Simulation summary

Within DFT-PBEsol, Ta<sub>2</sub>NbSi in Ama2, no. 40 is found to have a N(E) within ~0.4 eV of E<sub>F</sub> of 0.972 states/eV per atom and a frequency of the highest optical mode at Γ in the computed cell of 268.4 cm⁻¹.
ScGa<sub>3</sub>Al<sub>2</sub> in P-3m1, no. 164 was studied in MACE-MPA-0 (machine-learned potential) (remark: doubtful: it relaxed to a cell whose proportions differ from the given one's by over 8%), where its bulk modulus K equals 69 GPa.
Within hybrid DFT (HSE06), Sc<sub>4</sub>PdNi<sub>2</sub>Cu in R-3m, no. 166 (sheared by +4.5% between the [0001] and [1-100] axes) is found to have a lowest ω<sub>opt</sub>(Γ) (< 0 if imaginary) of 61.15 cm⁻¹.
Sn<sub>5</sub>ZnS<sub>3</sub>Se<sub>3</sub> in R3, no. 146 (same cell size and shape as Cd<sub>5</sub>ZnS<sub>3</sub>Se<sub>3</sub>) was studied in DFT-PBEsol (remark: without LO-TO splitting), where its ω<sub>max</sub>(Γ) equals 285 cm⁻¹.
Ce<sub>2</sub>O<sub>2</sub>Te (cerium oxytelluride) in P-3m1, no. 164 was studied in DFT-PBEsol, where its volume per atom equals 20.2 Å3/atom. Measurements on Ce2O2Te (I4/mmm) find a volume of 21.57 Å³/atom (diffraction).
V<sub>2</sub>Pt<sub>3</sub> in I4/mmm, no. 139 was studied in PBEsol+DMFT, where its calculated E<sub>g</sub> equals 0.00 eV.
Within DFT (r2SCAN), CsRbSrTe<sub>2</sub>O<sub>8</sub> in R3m, no. 160 is found to have a formation energy of -1.66 eV/atom.
Within DFT (r2SCAN), Ti<sub>2</sub>Te in P6<sub>3</sub>/mmc, no. 194 is found to have a volume per atom of 20.2 Å3/atom.
Within r2SCAN+D3(BJ), BaCaY<sub>4</sub>O<sub>8</sub> in F-43m, no. 216 is found to have an ε(0) of 13.4.
Within PBEsol+D3(BJ), MgCdO<sub>2</sub> in R-3m, no. 166 (remark: without LO-TO splitting) is found to have an ω<sub>max</sub>(Γ) of 513 cm⁻¹.
Al2BAs3 in P3m1 (at 4.5 GPa) was studied in PET-OMat-S (machine-learned potential), where its direction-averaged lattice contribution to the thermal conductivity at 300 K equals 32.01 W m⁻¹ K⁻¹, its lattice thermal conductivity perpendicular to the c axis at 300 K equals 35.59 W m⁻¹ K⁻¹, its κ<sub>L</sub> along the c axis at 300 K equals 24.85 W m⁻¹ K⁻¹ and its directionally averaged lattice thermal conductivity at 300 K without isotope scattering equals 32.20 W m⁻¹ K⁻¹.
Cu<sub>2</sub>Si in Fm-3m, no. 225 was studied in DFT-PBEsol, where its N(E) within ~0.2 eV of E<sub>F</sub> equals 0.365 states/eV per atom and its avg. Fermi velocity v<sub>F</sub> equals 10.67 10⁵ m/s.
Within DFT (LDA), TaNb<sub>2</sub>N<sub>3</sub> in R32, no. 155 is found to have a calculated E<sub>g</sub> of 0.00 eV.
Within rVV10, SnGe<sub>3</sub>O<sub>6</sub> in R3, no. 146 (at 0.5 GPa) is found to have a volume per atom of 14.5 Å3/atom.
Al<sub>5</sub>N<sub>2</sub>As<sub>3</sub> in R3m, no. 160 was studied in DFT (r2SCAN), where its volumetric mass density equals 3.702 g cm⁻³, its average distance from each atom to its closest neighbor equals 2.124 angstrom, its a-axis length equals 3.642 angstrom, its unit-cell parameter c equals 45.41 angstrom and its mean bond length between the As site and its 4 nearest neighbours equals 2.363 angstrom.
Al<sub>2</sub>BP<sub>2</sub>As in P3m1, no. 156 was studied in DFT-PBEsol, where its lowest ω<sub>opt</sub>(Γ) (< 0 if imaginary) equals 86.30 cm⁻¹.
Zr<sub>3</sub>S<sub>2</sub>Se<sub>2</sub>Te<sub>2</sub> in P3m1, no. 156 was studied in r2SCAN+D3(BJ), where its volume per atom equals 26.3 Å3/atom.
RbGeAs in P3m1, no. 156 was studied in DFT-PBEsol, where its bulk modulus K equals 33 GPa.
Within TM, GaAsS₄ in I-4 is found to have a formation energy of -0.34 eV/atom.
Ti<sub>3</sub>TaN in Pm-3m, no. 221 was studied in RPA@r2SCAN, where its formation energy equals -0.71 eV/atom.
Within DFT-PBEsol, MgHgZnS<sub>3</sub> in Pmm2, no. 25 is found to have an electron effective mass m* of 0.15 m_e.
Within hybrid DFT (HSE06), Ag<sub>2</sub>HgSiSTe<sub>3</sub> in Cm, no. 8 is found to have a calculated minimum vertical band gap of 1.123 eV and a m<sub>h</sub>* (harmonic average over directions) of 0.257 m_e.
In<sub>2</sub>Al<sub>5</sub>As<sub>7</sub> in I-4m2, no. 119 was studied in DFT-PBEsol, where its volume per atom equals 24.2 Å3/atom.
CdHgZnTe3 in Imm2 was studied in PET-OMAD-S (machine-learned potential), where its bulk modulus K equals 43 GPa.